DFT results

| Formula | Space group | System | Theory | Remark | Result | expt. |
|---|---|---|---|---|---|---|
| Li2O | Pnma | (001) surface, 8.7 Å film | GLLB-SC | - | calculated band gap 7.11 eV | bulk Li2O (Fm-3m): band gap 8.0 eV |
| Hf$_2$SnS$_6$ | P-31m | freestanding sheet, 2 layers thick | TM | - | electron affinity 5.70 eV | - |
| ordered InSe$_{0.75}$S$_{0.25}$ | - | Ga$_{In}$ (site 1 of 4) in a sheet, 25% Ga-doped | PBEsol+D3(BJ) | - | electron affinity 4.49 eV | - |
| SrCaPb | Pnma | In$_{Pb}$, 1 of 8 replaced | PBEsol | doubtful: the moment doesn't fit the electron count, so bands are partly filled on this k-mesh | net spin moment of the cell 0.778 μB; largest spin moment on one atom 0.152 μB | - |
| Pd6Bi5AsSb2 | P1 | close pair | HSE06 | doubtful: it includes the strain energy of another functional's geometry | interaction energy of the pair (negative for attraction) -0.431 eV | - |
| RbLaTl2Br6 | R3 | Ba substituting for Rb, 1 in 4 | r2SCAN | - | substitution energy 0.41 eV | - |
| HfSn$_3$O$_8$ | Cm | In$_{Sn}$ (site 1 of 3), 1 of 9 replaced | r2SCAN50 | doubtful: the cell isn't fully relaxed | calculated widest gap near the Fermi level 6.349 eV; calculated gap between filled and empty levels 6.349 eV; net spin moment of the cell 1 μB; largest spin moment on one atom 0.873 μB | - |
| ordered AlP$_{0.2}$As$_{0.2}$Sb$_{0.6}$(010) surface | Imm2 | 8.4 Å thick | sX-LDA | - | calculated smallest direct gap 1.172 eV | - |
| Ba$_3$Y$_4$O$_9$ | R3 | Ta$_{Y}$ (site 4 of 4), 8.33% Ta-doped | PBEsol | - | lattice constant a 6.015 Å; lattice constant c 25.23 Å; mean distance from the doped site to its 6 nearest neighbours 2.015 Å; change in volume per atom -1.315 % | - |
| GeSeTe | Pmm2 | freestanding sheet, 3 layers thick | LDA | doubtful | work function 4.50 eV | - |
| RhSn$_2$(311) surface | Fm-3m | 11.4 Å thick | vdW-DF3-opt1 | - | density of states within about 0.2 eV of the Fermi level 0.490 states/eV per atom | - |
| chalcopyrite ZnSnAs$_2$ | - | In$_{Zn}$, 1 of 8 replaced | PBEsol | doubtful | substitution energy 0.53 eV | - |
| Ba$_2$Cd$_2$Sb$_3$ | C2/m | neutral V$_{Ba}$ (6-fold site), 28-atom supercell | PBEsol | doubtful: it relaxed to a cell whose proportions differ from the given one's by over 8% | density of states within about 0.4 eV of the Fermi level 0.386 states/eV per atom | - |
| Cu$_3$InSe$_4$(100) surface | I-42m | 8.4 Å thick | r2SCAN | - | mean distance to the nearest neighbour 2.378 Å; distance between the film's outermost nuclei 8.332 Å; shortest distance between two atoms 2.288 Å | - |
| ordered GaP$_{0.375}$As$_{0.625}$ | R3m | neutral O$_{i}$, 48-atom supercell | MS0 | - | calculated widest gap near the Fermi level 1.244 eV; calculated gap between filled and empty levels 1.244 eV | - |
| Ti$_6$Bi$_2$P(10-10) surface | P-62m | 18.8 Å thick | r2SCAN | - | work function 3.96 eV | - |
| ZrCu$_3$(0001) surface | P6$_3$/mmc | 10.4 Å thick | WC | doubtful: it includes the strain energy of another functional's geometry | surface energy 1.86 J/m2 | - |
| Sb$_4$Te$_3$ | C2/m | Mn$_{Sb}$ (site 4 of 4), 1 of 24 replaced | sX-LDA | doubtful: the moment doesn't fit the electron count, so bands are partly filled on this k-mesh | calculated gap between filled and empty levels 0.000 eV; net spin moment of the cell 4.501 μB; largest spin moment on one atom 4.687 μB | - |
| ordered SnS$_{0.75}$Se$_{1.25}$ | P3m1 | P$_{Se}$ (site 2 of 5), 1 of 15 replaced | rev-vdW-DF2 | doubtful | substitution energy 1.74 eV | - |
| ordered Hf$_{2.5}$Zr$_{0.5}$C$_2$N | P3m1 | P$_{C}$ (site 1 of 4), 1 of 16 replaced | r2SCAN | - | density of states within about 0.4 eV of the Fermi level 0.175 states/eV per atom | - |
| In$_5$GaSe$_4$S$_2$ | P3m1 | neutral Ga$_{i}$, pure-element reservoirs, 36-atom supercell | r2SCAN+rVV10 | - | formation energy 1.84 eV | - |
| CaYRh$_2$ | P4/mmm | - | HSE03 | - | calculated band gap 0.00 eV | - |
| ordered Cd$_{0.125}$Hg$_{0.125}$Zn$_{0.75}$Se | P-42m | Sb$_{Zn}$ (site 1 of 3), 16.7% Sb-doped | HSE06 | doubtful | net spin moment of the cell 0.500 μB; largest spin moment on one atom 0.167 μB | - |
| clinohedrite (CaH$_2$ZnSiO$_5$) | - | N$_{O}$ (site 5 of 5), 1 of 20 replaced | GW (G₀W₀@HSE06) | doubtful | calculated widest gap near the Fermi level 3.984 eV | - |
| CaCu$_2$Al | P6$_3$/mmc | - | N12 | doubtful: it includes the strain energy of another functional's geometry | formation energy -0.16 eV/atom | - |
| ScI$_3$ | - | Ti$_{Sc}$ in a sheet, 1 of 8 replaced | r2SCAN+D3(BJ)-ATM | - | electron affinity 4.74 eV | - |
| Y$_2$MnAsO$_8$ | I-4m2 | - | HISS | - | magnetic moment 0.17 μB/atom | - |
| ordered Mo$_{0.75}$W$_{0.25}$Rh$_2$ | Cm | - | WC | doubtful: it includes the strain energy of another functional's geometry | formation energy -0.26 eV/atom | - |
| PdAu | C2/m | neutral H$_{i}$, supercell of 36 atoms, under gold-rich conditions | r2SCAN+SOC | doubtful: it includes the strain energy of another functional's geometry | formation energy -0.08 eV | - |
| WIr$_2$In | P4/mmm | Ag$_{In}$, 1 of 8 replaced | r2SCAN | - | lattice constant a 2.859 Å; lattice constant c 7.722 Å; mean distance from the doped site to its 12 nearest neighbours 2.860 Å; change in volume per atom -0.339 % | - |
| Mn$_2$HfWO$_8$ | Cmmm | - | SCAN+rVV10 | not the ground state | largest spin moment on one atom 3.666 μB | - |
| V$_3$Mo$_4$(100) surface | I4/mmm | 7.6 Å thick | r2SCAN+SOC | doubtful: it includes the strain energy of another functional's geometry | surface energy 3.35 J/m2 | - |